Compound; Symmetry; System; Method; Remark; Result; measured
Ni2AuIn2; P3m1; -; r2SCAN; -; average DOS within approximately ±0.2 eV of the Fermi level 0.502 states/eV per atom; -
tetragonal Ta3MoC4; I4/mmm; -; HISS; -; theoretical band gap Eg 0.00 eV; -
orthorhombic MgLu3Rh3Cu2; Amm2; (001) in-plane biaxial strain of -1.6%; r2SCAN; -; "longest Rh–neighbour distance in the first coordination sphere 2.891 Å; εzz (z normal to the (001) plane) 1.817 %"; -
C34H42N6NiS4; P-1; at 2 GPa; LDA; doubtful: the cell isn't fully relaxed; theoretical minimum vertical band gap 0.544 eV; -
tetragonal Ru2PtNiAl4; P4mm; -; HSE06; -; average DOS within approximately ±0.2 eV of the Fermi level 0.237 states/eV per atom; -
monoclinic ordered Ga0.75Al0.125In0.125As0.875Sb0.125; Cm; under uniaxial strain of -1.5% in the [001] direction; GFN1-xTB (tight binding); -; mean atomic volume 24.2 Å3/atom; -
magnetite (Fe3O4); Fd-3m; -; HSE06; -; max. atomic spin moment ms 4.025 Bohr magnetons; ordered moment 4 μB (powder, for Fe, 298 K, A (tetrahedral) site, room temperature uncertain)
T′-La2CuO4; -; under +5.4% shear between [001] and [110]; PET-OMat-S (machine-learned potential); -; "strain energy 5.069 meV atom⁻¹; shearing stress (τ) 2.061 GPa"; -
monoclinic Cd6SSeTe4; Cm; -; PBEsol; -; lowest optical-branch frequency at the BZ center (negative for an imaginary mode) 24.37 1/cm; -
tetragonal CaCo2Ga2; I4/mmm; -; r2SCAN; -; bulk modulus 89 GPa; -
SrS3; Aea2; -1.2% biaxial strain in the (001) plane; PBEsol; doubtful: two programs disagree under PBEsol; electron effective mass m* 0.66 m_0; -
orthorhombic PbCd2HgSe4; Fmm2; -; HSE06; -; theoretical band gap Eg 1.77 eV; -
monoclinic Cu3Al2GaSe6; C2; -; GAM; -; hole effective mass (harmonic mean over directions) 0.438 m_0; -
H8Mn3P2O12; P21/c; -; HSE06; not the ground state; mean atomic volume 9.5 Å3/atom; -
A15 Nb3Si; Pm-3n; -; HSE06; -; theoretical band gap Eg 0.00 eV; band gap 0 eV (a metal, no gap)
rhombohedral ZnMn2CrO6; R3; -; PBEsol; -; "cell length a 4.940 Å; length of lattice vector c 13.53 Å; density ρ 5.629 g/cm³; average distance from each atom to its closest neighbor 1.920 Å"; -
tetragonal KHBr2; I4/mcm; -; evGW0@r2SCAN; -; theoretical minimum vertical band gap 7.288 eV; -
Nb3Si2; P4/mbm; -; PET-OMat-S (machine-learned potential); without LO-TO splitting; highest phonon wavenumber at q = 0 (without LO–TO splitting) 445 1/cm; -
BaCaNH; P63mc; -; PBEsol; -; mean atomic volume 18.9 Å3/atom; -
tetragonal MgZrF6; P4/mmm; (001) in-plane biaxial strain of +1.6%; PBEsol; -; "strain energy 5.412 meV atom⁻¹; mean biaxial stress (tension positive) 3.675 GPa"; -
tetragonal MgSc2Fe; P4/mmm; -; r2SCAN; -; lowest optical-branch frequency at the BZ center (negative for an imaginary mode) 139.8 1/cm; -
rhombohedral VFe5Al2; R-3m; -; PBEsol; doubtful; theoretical band gap Eg 0.00 eV; -
rhombohedral KReF6; R-3m; -; PBEsol; -; "density ρ 4.569 g/cm³; average distance from each atom to its closest neighbor 2.010 Å; cell length a 7.567 Å; length of lattice vector c 7.460 Å; K-site bond length averaged over the 12 nearest neighbours 2.937 Å"; -
tetragonal Ba2SrAlO; P4/mmm; -; PBEsol; -; lowest optical-branch frequency at the BZ center (negative for an imaginary mode) 48.36 1/cm; -
tetragonal AgSc2AsSe2; I-4m2; -; MS0; -; formation energy per atom -1.02 eV/atom; -
monoclinic Sr2VO3; C2/m; -; PBEsol; -; "cell length a 5.850 Å; cell length b 3.414 Å; length of lattice vector c 8.193 Å; density ρ 5.564 g/cm³; average distance from each atom to its closest neighbor 2.346 Å; lattice parameter β (conventional cell) 90.23 °"; -
tetragonal TaCo4Al5; P4/mmm; -; vdW-DF2; -; average DOS within approximately ±0.2 eV of the Fermi level 0.550 states/eV per atom; -
tetragonal CsMnOSe; P4/nmm; in the TlMnOSe lattice; PBEsol+U+SOC; -; "average DOS within approximately ±0.2 eV of the Fermi level 0.718 states/eV per atom; max. atomic spin moment ms 4.275 Bohr magnetons; max. abs. orbital moment on a single atom 0.048 Bohr magnetons"; -
ordered W0.5Mo0.5O3; -; 2D slab, under an in-plane biaxial strain of -1%; PBE0@PBE; -; theoretical minimum vertical band gap 4.386 eV; -
tetragonal Y2Co4Si3P; P4mm; collinear AFM, moments changing sign from one (001) plane to the next; SOGGA; -; magnetization M 0.06 μB/atom; -
orthorhombic V4Al; Fmmm; -; PET-OMat-S (machine-learned potential); -; mean atomic volume 13.8 Å3/atom; -
Nb5Cu; P4/mmm; -; SevenNet-l3i5 (machine-learned potential); -; formation energy per atom 0.03 eV/atom; -